Calculated properties

We ran PBE on SnZrSr2O6 in I4/m and found that its atomic volume is 13.9 Å³/atom.

We ran PBE on InAuCs2Br6 in Fm-3m (under 1.5 GPa) and found that its atomic volume is 33.8 Å³/atom.

Experimentally, TaN (P6/mmm) has a volume of 11.28 Å³/atom (diffraction). When δ-TaN in Fm-3m is calculated with rSCAN, the atomic volume is 10.6 Å³/atom.

When NbTa2Si6 in C222 (+1.6% (001) biaxial strain) is calculated with PET-OMAD-S (machine-learned potential), the atomic volume is 14.7 Å³/atom.

Experimentally, unstrained NiO (Fm-3m) has a volume of 9.11 Å³/atom (diffraction). When NiO in R-3m (-1.2% (11-20) biaxial strain) is calculated with rigid-ion Morse (force field), the atomic volume is 9.0 Å³/atom.

When Ge4SSe3 in Pm is calculated with vdW-DF2, the atomic volume is 29.1 Å³/atom.

In experiments on Ag2O (Pn-3m), the volume is 17.50 Å³/atom (diffraction). When cubic Ag2O is calculated with SevenNet-l3i5 (machine-learned potential), the atomic volume is 18.9 Å³/atom.

We ran MACE-MPA-0 (machine-learned potential) on Nb2CAs MAX phase in P63/mmc and found that its atomic volume is 14.6 Å³/atom.

When HfNbO4 in Cmmm (under 8 GPa) is calculated with PW91, the atomic volume is 12.0 Å³/atom.

We ran AM05 on HfGeSi2O8 in Cmm2 and found that its atomic volume is 9.5 Å³/atom.

In the lab, CsPbBr3 (Pnma) shows a volume of 39.83 Å³/atom (diffraction). We ran PW91 on CsPbBr3 in Pnma and found that its atomic volume is 39.5 Å³/atom.

In the lab, Li2S (Fm-3m) shows a volume of 15.62 Å³/atom (diffraction). We ran PBE on antifluorite Li2S in Fm-3m and found that its atomic volume is 15.5 Å³/atom.